Ra$_3$SnS (#62) | r2SCAN | average volume per atom: 46.1 Å³/atom
RbNb$_6$S$_8$ (#174) | r2SCAN | computed electronic band gap: 0.00 eV
zinc blende ruthenium carbide(211) surface | r2SCAN (remark: may be polar) | specific surface energy: 2.57 J/m^2
Hf$_2$Ti$_2$Al$_3$ (#191) | r²SCAN, at 300 K with vibrations | r2SCAN volume at room temperature including vibrational effects: 17.72 Å³/atom
Sc$_6$FeInTe (#174) | PBEsol | enthalpy of formation: -0.50 eV per atom
(B$_4$P$_5$H$_{20}$)(BF$_4$) (#1), (110)-oriented surface | r2SCAN | specific surface energy: 0.03 J/m^2
Nb$_2$S$_3$ (#166) | HSE06+D3 | enthalpy of formation: -1.20 eV per atom
FeSn2SbO8 (Cmmm), temperature: 300 | Boltzmann equation in PET-OMat, on a structure that the potential relaxed and DFT didn't | coherence (tunnelling) conductivity normalised to total κ$_L$ at room temperature (BTE, MLIP force constants): 1.42 % | 4ph share of the total scattering rate of heat-carrying phonons at room temperature (phonon BTE with an ML potential): 4.2 % | phonon mean-free-path at a normalised accumulated thermal conductivity of 0.5 at room temperature (Peierls–Boltzmann equation, ML interatomic potential): 62.6 nm | aa component of the lattice thermal conductivity tensor at room temperature (phonon Boltzmann equation, ML interatomic potential): 20.33 W m⁻¹ K⁻¹ | lattice thermal conductivity κ$_b$ at room temperature from BTE calculations with an ML potential: 19.69 W m⁻¹ K⁻¹ | lattice thermal conductivity along [001] at room temperature obtained by solving the BTE with MLIP force constants: 29.00 W m⁻¹ K⁻¹
Sr2PaP3 (C2/m) | r²SCAN, of the electrons alone, at long wavelengths | refr. index: 3.175 | birefringence δ: 0.181
Cr$_2$RuB$_{12}$ (#58) | r2SCAN | magnetic moment per atom: 0.00 μ_B/atom
Na4Al3Ge3O12I (P-43n) | r2SCAN | magnetic moment per atom: 0.00 μ_B/atom
Ga$_2$IrNb$_3$O$_{12}$(013) surface (#14) | r2SCAN | specific surface energy: 1.04 J/m^2
Be$_5$SiAs$_2$Se$_4$ (#115) | r²SCAN+rVV10 | shear modulus μ: 59 GPa | Young's modulus: 143 GPa
Ni3Si2 (P21/m), (013) surface, no spin | r2SCAN | specific surface energy: 1.81 J/m^2
CuIn2PSe2 (I-4m2) | r2SCAN | bulk modulus B$_0$: 63 GPa
Ca8Cr3IrV4O24 (P-1) | r²SCAN+U | shear modulus μ: 100 GPa | Young's modulus: 256 GPa
Ti$_7$B$_{10}$N$_2$ (#166) | r2SCAN | lowest principal value of ρ$_e$-ph at room temperature from r2SCAN with any correction for spin-orbit interaction: 18.89 μΩ-cm
gadolinium oxybromide (#129) | r²SCAN+rVV10 | magnetic moment per atom: 0.00 μ_B/atom
Ca$_2$Hf$_5$O$_{12}$ (#2) | HSE06 | computed E$_g$ (direct): 6.17 eV | computed band gap with SOC: 5.98 eV | density: 8.14 g/cm^3 | formation energy with respect to competing phases: 31 meV atom⁻¹
MgIn$_4$Se$_6$ (#164) | HSE06+D3 | magnetic moment per atom: 0.00 μ_B/atom
Cs$_2$Li$_2$HfO$_4$(100) surface (#132) | r2SCAN (remark: perhaps lowered by a distortion) | specific surface energy: 0.07 J/m^2
MgSiN2 (Pna21) | r2SCAN (remark: without LO-TO splitting) | highest phonon wavenumber at q = 0 (without LO–TO splitting): 1002 cm⁻¹ [experiment: MgSiN2 (wurtzite-derived orthorhombic, Pna21): highest zone-centre phonon = 1026 cm⁻¹ (powder, Raman)]
AlSi$_2$S(0001) surface (#164) | r²SCAN+D4 | ionisation energy: 4.69 eV
AgCuBeSnTe4 (I-4), temperature: 300 | Boltzmann equation in r²SCAN+rVV10 | isotropic average of the lattice thermal conductivity tensor at room temperature (Boltzmann transport, r2SCAN meta-GGA): 4.17 W m⁻¹ K⁻¹ | lattice contribution to the thermal conductivity along the least conducting axis at room temperature, calculated by solving the BTE with the r²SCAN functional: 3.66 W m⁻¹ K⁻¹ | max-to-min anisotropy ratio of the phonon thermal conductivity at room temperature from r²SCAN BTE calculations: 1.21 | average relative linewidth ⟨Γ/ω⟩ at room temperature from the r2SCAN phonon Boltzmann equation: 1.66 % | ratio of coherence conductivity κ$_c$ to total lattice thermal conductivity κ$_L$ at room temperature (BTE with the r2SCAN functional): 1.45 %